{"compound": "SnCd2SSe2", "space_group": "P3m1", "method": "PET-MAD-S 1.6 (machine-learned potential)", "formation enthalpy [eV atom⁻¹]": -0.59}
{"compound": "SrAl2C2", "space_group": "P-3m1", "method": "PBEsol", "lowest optical phonon frequency at Γ (imaginary shown as negative) [cm^-1]": 144.0}
{"compound": "W3NbC4", "space_group": "Cmm2", "method": "PBEsol", "room-temperature resistivity [μΩ cm]": 16.3}
{"compound": "ruthenium monosilicide", "space_group": "P4/nmm", "method": "r2SCAN", "mean atomic volume [A^3/atom]": 13.2}
{"compound": "HfZrNiS4", "space_group": "Cm", "system": "under biaxial strain of +1% in the (001) plane", "method": "PET-OMat-S+D3(BJ) (machine-learned potential)", "lowest optical phonon frequency at Γ (imaginary shown as negative) [cm^-1]": 96.10}
{"compound": "HgGeSb2", "space_group": "R-3m", "method": "optB88-vdW", "formation enthalpy [eV atom⁻¹]": 0.10}
{"compound": "KLiMg3O4", "space_group": "Cm", "method": "PBEsol", "S-wave velocity of the polycrystalline material [km s⁻¹]": 3.976, "θD from the mean sound velocity [K]": 569.7}
{"compound": "ZnCdSSe", "space_group": "Cm", "system": "under biaxial strain of +0.5% in the (001) plane", "method": "PBEsol", "remark": "doubtful", "static relative permittivity": 10.1}
{"compound": "BiSAt", "space_group": "P21/m", "method": "rVV10", "formation enthalpy [eV atom⁻¹]": -0.50}
{"compound": "MgInAlTe4", "space_group": "I-4", "system": "+1% uniaxial strain along [100]", "method": "PBE0-1/3", "calculated bandgap [eV]": 3.36}
{"compound": "Cu2AuSn2", "space_group": "P3m1", "method": "PBEsol", "density of states within about 0.2 eV of the Fermi energy [states/eV per atom]": 0.387, "direction-averaged Drude plasma frequency [eV]": 6.698, "in-plane Drude plasma frequency [eV]": 7.114, "free-carrier plasma energy in the c direction [eV]": 5.777, "orientation-averaged ρλ product [10⁻¹⁶ Ω m²]": 10.60, "in-plane ρ0 × λ (⊥ c) [10⁻¹⁶ Ω m²]": 9.774}
{"compound": "Ta2GaB", "space_group": "R3m", "method": "WC", "density of states within about 0.2 eV of the Fermi energy [states/eV per atom]": 0.317, "average vF [10⁵ m/s]": 4.897}
{"compound": "Cs2GeF4Br2", "space_group": "I4/mmm", "method": "HSE12s", "mean atomic volume [A^3/atom]": 29.3}
{"compound": "Nb2FePtSn2", "space_group": "I-42d", "system": "under biaxial strain of -3% in the (100) plane", "method": "r²SCANh", "mean atomic volume [A^3/atom]": 18.1}
{"compound": "Rb2TiCl4Br2", "space_group": "I4/mmm", "method": "RS-DDH", "calculated minimum direct band gap [eV]": 4.166}
{"compound": "Ti6RhTe2", "space_group": "P-62m", "method": "r2SCAN", "density of states within about 0.2 eV of the Fermi energy [states/eV per atom]": 0.783}
{"compound": "Ca2SbI", "space_group": "R-3m", "method": "PBEsol", "lowest optical phonon frequency at Γ (imaginary shown as negative) [cm^-1]": 51.97, "mean electronic dielectric constant ε∞": 7.254, "directionally averaged linear coefficient of thermal expansion (CTE) at 300 K [ppm/°C]": 23.15, "linear thermal expansion coefficient perpendicular to the c axis at 300 K [ppm/°C]": 19.74, "CTE ∥ c at 300 K [ppm/°C]": 29.98, "Grüneisen parameter at 300 K": 1.590}
{"compound": "Ga2S2Te", "space_group": "Cc", "system": "under uniaxial strain of -3% in the [100] direction", "method": "PBEsol", "mean atomic volume [A^3/atom]": 24.7}
{"compound": "Ga7P5Sb2", "space_group": "R3m", "system": "cell parameters taken from In7P5Sb2", "method": "PET-MAD-S 1.6 (machine-learned potential)", "remark": "without LO-TO splitting", "highest phonon wavenumber at q = 0 (without LO–TO splitting) [cm^-1]": 302}
{"compound": "Ga2B3As3Sb2", "space_group": "Imm2", "method": "PET-MAD-S 1.6 (machine-learned potential)", "formation enthalpy [eV atom⁻¹]": 0.04}
{"compound": "LuSi2NbO8", "space_group": "I-4", "method": "SCAN+rVV10", "remark": "doubtful: it includes the strain energy of another functional's geometry", "formation enthalpy [eV atom⁻¹]": -3.23}
{"compound": "In4AlAs3Sb2", "space_group": "Cm", "method": "PET-OMat-S (machine-learned potential)", "mean atomic volume [A^3/atom]": 30.8}
{"compound": "Pb2Hg4Se3S3", "space_group": "P1", "system": "+3% biaxial (001) strain at constant perpendicular cell length", "method": "GW (G0W0 from HSE06)", "calculated minimum direct band gap [eV]": 2.293}
{"compound": "ScAl3N4", "space_group": "R3m", "system": "under biaxial strain of +0.75% in the (0001) plane", "method": "PBEsol", "mean atomic volume [A^3/atom]": 11.5}
{"compound": "BaMgS2O8", "space_group": "R-3", "method": "DD-r²SCANH", "calculated minimum direct band gap [eV]": 10.63}
{"compound": "barium zinc oxide", "space_group": "P3_121", "system": "under uniaxial strain of -1.2% in the [0001] direction", "method": "MACE-MPA-0+D3(BJ) (machine-learned potential)", "strain energy [meV/atom]": 0.629, "σ (uniaxial, tension positive) [GPa]": -0.980}
{"compound": "Al2PSb", "space_group": "R3m", "system": "under biaxial strain of -3% in the (10-10) plane", "method": "MS1", "mean atomic volume [A^3/atom]": 24.0}
{"compound": "D019 Fe3Sn", "space_group": "P6_3/mmc", "method": "SCAN+rVV10", "density of states within about 0.2 eV of the Fermi energy [states/eV per atom]": 0.575, "spin polarization ratio near the Fermi energy [%]": -29.81, "largest atomic spin magnetic moment [μB]": 2.677, "measured": "ordered moment = 2.2 μB (for Fe, saturation magnetisation)"}
{"compound": "InGaAlSb3", "space_group": "Cc", "method": "PBEsol", "lowest optical phonon frequency at Γ (imaginary shown as negative) [cm^-1]": 37.39}
{"compound": "Al3TiRh4", "space_group": "P4/mmm", "method": "PBEsol+DMFT", "largest persistent d-electron local moment in the paramagnet [μB]": 0.082, "largest instantaneous d-shell magnetic moment [μB]": 1.515, "effective mass enhancement": 1.121}
{"compound": "Mg2AgInSe4", "space_group": "I-42m", "method": "r2SCAN", "formation enthalpy [eV atom⁻¹]": -1.00}
{"compound": "ZnGaAlSeS2Te", "space_group": "P1", "method": "vdW-DF3-opt2", "formation enthalpy [eV atom⁻¹]": -0.75}